Au2Al [Cmc21] was studied in PET-MAD-S 1.6 (machine-learned potential) (remark: without LO-TO splitting), where its highest zone-center phonon frequency equals 267 cm-1. Within HSE06 hybrid DFT, Rh2O3(II)-type Ga₂O₃ (remark: without LO-TO splitting) is found to have a highest zone-center phonon frequency of 741 cm-1. Experiment gives Ga2O3 (C2/m) a highest zone-centre phonon of 767 cm⁻¹ (at room temperature, by Raman scattering, on a single crystal). Ag₂Ba₂AsP [P6̄m2] was studied in PET-MAD-S 1.6 (machine-learned potential) (remark: without LO-TO splitting), where its highest zone-center phonon frequency equals 190 cm-1. ScIn2AlO6 [C2/m] was studied in DFT (PBEsol) (remark: without LO-TO splitting), where its highest zone-center phonon frequency equals 693 cm-1. TaPt5 [C2/m] (-3% biaxial strain in the (001) plane) was studied in EAM (force field) (remark: without LO-TO splitting), where its highest zone-center phonon frequency equals 165 cm-1. Pb2HgSeTe2 [Imm2] was studied in PET-OMat-S (machine-learned potential) (remark: without LO-TO splitting), where its highest zone-center phonon frequency equals 105 cm-1. Within r2SCAN meta-GGA, AcLuS3 [Cmcm] (remark: without LO-TO splitting) is found to have a highest zone-center phonon frequency of 352 cm-1. MgCs₂H₄ [I4/mmm] was studied in PBEsol+SOC (remark: without LO-TO splitting), where its highest zone-center phonon frequency equals 1029 cm-1. Within DFT (PBEsol), RhNaCs₂F₆ [Fm3̄m] (+4.5% biaxial strain in the (001) plane) (remark: without LO-TO splitting) is found to have a highest zone-center phonon frequency of 513 cm-1. Al₂Ca₂S₅ [Ima2] was studied in HSE06 hybrid DFT (remark: without LO-TO splitting), where its highest zone-center phonon frequency equals 460 cm-1. NbTlO₄ [Pnc2] was studied in r2SCAN meta-GGA (remark: without LO-TO splitting), where its highest zone-center phonon frequency equals 823 cm-1. Within r2SCAN meta-GGA, CaCs₂O₂ [P3̄m1] (remark: without LO-TO splitting) is found to have a highest zone-center phonon frequency of 412 cm-1.